Calculated properties

- orthorhombic ordered Sn<sub>0.5</sub>Si<sub>0.5</sub>O<sub>2</sub> (Cmmm), shear strain of +1.5% between the [001] and [010] directions: PBEsol lowest optical phonon at the zone centre (negative if imaginary) 135.3 cm⁻¹, mean lattice thermal conductivity at 300 K 29.07 W/(m K), mean lattice thermal conductivity at 300 K with a single isotope of each element 30.26 W/(m K)
- cubic TiPd<sub>7</sub> (Fm-3m), (001)-plane biaxial strain: +3%, cell clamped out of plane: EAM (force field) lowest optical phonon at the zone centre (negative if imaginary) 53.39 cm⁻¹
- orthorhombic Sr<sub>2</sub>TaNO<sub>3</sub> (Cmcm): PBEsol lowest optical phonon at the zone centre (negative if imaginary) -81.36 cm⁻¹
- tetragonal SrCaSb (I4/mmm), P = 2 GPa: PBEsol lowest optical phonon at the zone centre (negative if imaginary) 65.21 cm⁻¹
- trigonal CaScLi<sub>2</sub>Ga<sub>2</sub> (P-3m1), (0001)-plane biaxial strain: +4.5%, cell clamped out of plane: HSE06 lowest optical phonon at the zone centre (negative if imaginary) 60.44 cm⁻¹
- tetragonal ZrTi<sub>2</sub>Cu (P4/mmm): PBEsol lowest optical phonon at the zone centre (negative if imaginary) 118.5 cm⁻¹, resistivity from phonons at 300 K (in the basal plane) 48.96 μΩ cm, resistivity from phonons at 300 K (along c) 98.47 μΩ cm, electron-phonon coupling constant λ 0.460, electrons' mean free path at 300 K 2.879 nm
- Lu2CrO6 (I-42m), on the lattice of Lu2MoO6: PET-MAD-S 1.6 (machine-learned potential) lowest optical phonon at the zone centre (negative if imaginary) 73.42 cm⁻¹
- orthorhombic CuIr<sub>3</sub> (Cmmm): PBEsol lowest optical phonon at the zone centre (negative if imaginary) 59.24 cm⁻¹, electron-phonon coupling constant λ 0.794, electrons' mean free path at 300 K 2.923 nm
- SrAuGe (P-6m2): HSE06 lowest optical phonon at the zone centre (negative if imaginary) 96.57 cm⁻¹
- rhombohedral YCd<sub>2</sub>BiO<sub>6</sub> (R3): HSE06 lowest optical phonon at the zone centre (negative if imaginary) 90.79 cm⁻¹
- orthorhombic Sc<sub>3</sub>W<sub>2</sub>Se (Immm): HSE06 lowest optical phonon at the zone centre (negative if imaginary) -108.9 cm⁻¹
- monoclinic ordered Ga<sub>0.5</sub>Al<sub>0.5</sub>N (Cm), [100] axis strained uniaxially by +0.75%: PBEsol lowest optical phonon at the zone centre (negative if imaginary) 151.7 cm⁻¹, mean electronic relative permittivity 5.185, long-wavelength refractive index (mean over directions) 2.277 [expt.: Ga0.5Al0.5N (alloy, P63mc): electronic permittivity = 4.4 (film, in the basal plane, infrared ellipsometry)]
- orthorhombic V<sub>5</sub>Pd (Cmmm), [001] axis strained uniaxially by -0.75%: MEAM (force field) (remark: doubtful: it relaxed to a cell whose proportions differ from the given one's by over 8%) lowest optical phonon at the zone centre (negative if imaginary) 141.0 cm⁻¹
- rhombohedral ordered Ga<sub>0.4</sub>Sc<sub>0.6</sub>N (R3m), at the lattice parameters of Ga<sub>2</sub>Al<sub>3</sub>N<sub>5</sub>: r²SCAN lowest optical phonon at the zone centre (negative if imaginary) -57.18 cm⁻¹, mean electronic relative permittivity 6.111, long-wavelength refractive index (mean over directions) 2.472, birefringence (extraordinary less ordinary index) -0.047
- hexagonal AlNiP (P-6m2), at the lattice parameters of MgNiP: PBEsol lowest optical phonon at the zone centre (negative if imaginary) 58.27 cm⁻¹
- CsMgSbCl6 (P312): PET-OMat-S (machine-learned potential) lowest optical phonon at the zone centre (negative if imaginary) 36.56 cm⁻¹